DFT results

[r2SCANh] monoclinic Zn2Be3Se5 (space group C2, monoclinic): computed least direct gap = 4.04 eV, density = 4.78 g/cm³, energy above competing phases = 15 meV/atom
[HSE] trigonal CuScP2Se6 (space group P-31c, trigonal): computed least direct gap = 1.87 eV
[HSE] trigonal BaZnO2 (space group P3221, trigonal): computed least direct gap = 4.00 eV, density = 5.79 g/cm³, energy above competing phases = -16 meV/atom
[HSE] triclinic Cs2PSe5 (space group P-1, triclinic): computed least direct gap = 2.46 eV
[r2SCAN+rVV10] rhombohedral AcVF6 (space group R-3, rhombohedral): computed least direct gap = 1.15 eV
[HSE] trigonal PbSnO3 (space group P-31m, trigonal): computed least direct gap = 4.16 eV [measured: PbSnO3 (Fd-3m): band gap 2.8 eV (powder, UV-vis diffuse reflectance)]
[HSE] tetragonal CsCaAs (space group P4/nmm, tetragonal): computed least direct gap = 2.52 eV
[HSE] monoclinic RbLu2NbO6 (space group C2/m, monoclinic): computed least direct gap = 5.20 eV, density = 7.42 g/cm³
[r2SCAN+rVV10] monoclinic Bi2O3 (space group Cm, monoclinic): computed least direct gap = 2.39 eV [measured: Bi2O3 (β, tetragonal, P-421c): band gap 2.58 eV]
[r2SCAN+rVV10] Ba2TiGe2O8 (space group P4bm): computed least direct gap = 4.51 eV
[r2SCANh] orthorhombic BaTiO3 (space group Cmcm, orthorhombic): computed least direct gap = 5.00 eV, density = 4.33 g/cm³, energy above competing phases = 60 meV/atom [measured: BaTiO3 (P4mm): smallest direct gap 3.05 eV (298 K, optical absorption), density 6.017 g/cm³]
[HSE] BaPbLaFeO6 (space group P1): computed least direct gap = 2.61 eV, density = 7.66 g/cm³
[HSE] cubic Cu6TiWS8 (space group F-43m, cubic): computed least direct gap = 2.29 eV
[HSE] orthorhombic CaSO4 (space group Fmm2, orthorhombic): computed least direct gap = 8.58 eV
[HSEsol] orthorhombic Cs2SbICl5 (space group Cmmm, orthorhombic): computed least direct gap = 0.72 eV, computed band gap with spin-orbit coupling = 0.28 eV, density = 3.79 g/cm³, energy above competing phases = 32 meV/atom
[r2SCAN+rVV10] orthorhombic RbNaCu2O4 (space group Cmmm, orthorhombic): computed least direct gap = 1.44 eV
[GGA-PBE] tetragonal CsTaN2 (space group I-42d, tetragonal): computed least direct gap = 2.24 eV [measured: CsTaN2 (Fd-3m): band gap 2.2 eV (powder, diffuse reflectance)]
[HSEsol] tetragonal BeGaBS4 (space group I-4, tetragonal): computed least direct gap = 3.21 eV, density = 3.24 g/cm³
[HSE] cubic Tl3TaSe4 (space group I-43m, cubic): computed least direct gap = 2.78 eV
[HSE] kesterite Cu2ZnGeS4 (space group I-4): computed least direct gap = 2.00 eV, density = 4.32 g/cm³ [measured: band gap 2.11 eV (10 K, optical transmission); Cu2ZnGeS4 (orthorhombic, Pmn21): density 4.37 g/cm³]
[HSE] orthorhombic KCaCl3 (space group Cmcm, orthorhombic): computed least direct gap = 6.84 eV
[HSE] triclinic La6OsI10 (space group P-1, triclinic): computed least direct gap = 0.65 eV
[r2SCAN+U+rVV10] FeVO4-II: computed least direct gap = 2.41 eV [measured: FeVO4 (P-1): optical gap 2.1 eV]
[r2SCAN+rVV10] orthorhombic ReO3Cl (space group Pmn21, orthorhombic): computed least direct gap = 4.17 eV
[HSE] hexagonal AgF3 (space group P6122, hexagonal): computed least direct gap = 2.30 eV
[BEEF-vdW] NaCl-type LaP: computed least direct gap = 0.26 eV
[HSE] monoclinic Al2NbO5F (space group C2/m, monoclinic): computed least direct gap = 5.03 eV
[r²SCAN] orthorhombic BaPbO3: computed least direct gap = 0.29 eV
[HSE] K3Sn2HO3 (space group P-3m1): computed least direct gap = 2.69 eV
[r²SCAN] triclinic K2Ca3Ge8 (space group P1, triclinic): computed least direct gap = 1.51 eV
[HSE] cubic Ca3SbP (space group Pm-3m, cubic): computed least direct gap = 1.22 eV
[HSE] CsNaHfF6 (space group R3): computed least direct gap = 8.87 eV, density = 4.04 g/cm³, energy above competing phases = 42 meV/atom